DFT results

Q: What does PBE+D3(BJ) give for ordered Mo$_{0.75}$W$_{0.25}$S$_{2}$ (Imm2, No. 44) (under biaxial strain of +1.5% in the (010) plane)?
A: The harmonic mean of the directional hole effective masses is 0.639 m_0, the strain energy E$_{s}$ is 6.462 meV/atom and the average in-plane stress (σ$_{xx}$ + σ$_{yy}$)/2 (tensile > 0) is 4.088 GPa.

Experiment gives TiSO5 (Pnma) at ambient pressure a volume of 12.95 Å³/atom (298 K, diffraction).
Q: What does MACE-MPA-0+D3(BJ) (machine-learned potential) give for TiSO$_{5}$ (Pnma, No. 62) (at a pressure of 4.5 GPa)?
A: The cell volume per atom is 13.3 A^3/atom.

Task: estimate the PET-OMat-S (machine-learned potential) result for intermetallic TiNbCo$_{6}$ (P4/mmm, No. 123) (under biaxial strain of -1.5% in the (001) plane).
Answer: strain energy E$_{s}$ 4.563 meV/atom and average in-plane stress (σ$_{xx}$ + σ$_{yy}$)/2 (tensile > 0) -4.256 GPa

Task: estimate the MACE-MPA-0 (machine-learned potential) result for Ba3Ag2 (R-3).
Answer: cell volume per atom 41.6 A^3/atom

Task: estimate the optB88-vdW result for Mo4Se5Te3 (Cm).
Answer: E$_{f}$ -0.47 eV/atom

Q: What does PET-OMat-S (machine-learned potential) give for intermetallic TiMoCo$_{4}$ (F$\bar{4}$3m, No. 216) (remark: without LO-TO splitting)?
A: The ω$_{max}$(Γ) is 377 1/cm.

Task: estimate the revPBE result for HfSi$_{5}$N$_{8}$ (Pm, No. 6) (remark: doubtful: it includes the strain energy of another functional's geometry).
Answer: E$_{f}$ -0.81 eV/atom

Task: estimate the DFT (PBEsol) result for potassium silver bromide (K$_{2}$AgBr$_{3}$) (P$\bar{3}$m1, No. 164).
Answer: bulk elastic modulus 24 GPa